Simulation summary

According to HSE, Cd3Mn2SeTe4 (I-4m2) (in the unit cell of Cd3Zn2SeTe4) has a theoretical electronic band gap of 1.62 eV. At the HSE06+D3 level, 3R-tungsten disulphide (R3m) (applied [11-20]–[1-100] shear of +1.2%) shows a theoretical electronic band gap of 1.71 eV. Experiment gives unstrained WS2 (3R, R3m) an optical gap of 2.07 eV. According to r2SCAN+D4, Mg2Si2P3Bi (C2) has a theoretical electronic band gap of 1.10 eV. According to vdW-DF2, In2AlGaSe6 (P1) has a theoretical electronic band gap of 0.47 eV. At the r2SCAN+SOC level, Mg4RhCd (P4/mmm) shows a theoretical electronic band gap of 0.00 eV. According to HSE, ScInW2O8 (P-3m1) has a theoretical electronic band gap of 4.75 eV. At the HSE level, PtGe (platinum monogermanide) (P3m1) shows a theoretical electronic band gap of 0.00 eV. When PtGe (Pnma) is measured, the band gap is 0 eV (a metal, no gap). According to WC, Ni5Al3 (Cmmm) has a theoretical electronic band gap of 0.00 eV. At the SOGGA11-X level, Be4TeO3 (Amm2) shows a theoretical electronic band gap of 2.21 eV. According to HSE, Zr2AgAl (I4/mmm) (in the unit cell of Zr2ZnAl) has a theoretical electronic band gap of 0.00 eV. According to LC-ωPBE, PbZnS2 (Pmn21) (under an applied pressure of 1 GPa) has a theoretical electronic band gap of 5.66 eV. According to HSE, kesterite-type copper zinc tin sulfide has a theoretical electronic band gap of 1.31 eV. According to HISS, Mo2RuNi (Pmm2) has a theoretical electronic band gap of 0.00 eV. At the HSE12s level, Hf4Mo (I4/m) shows a theoretical electronic band gap of 0.00 eV. At the HSE level, W2RuNi (Pmm2) (-1% uniaxial strain along [001]) shows a theoretical electronic band gap of 0.00 eV. At the HISS level, RhAl5 (P-62m) shows a theoretical electronic band gap of 0.00 eV.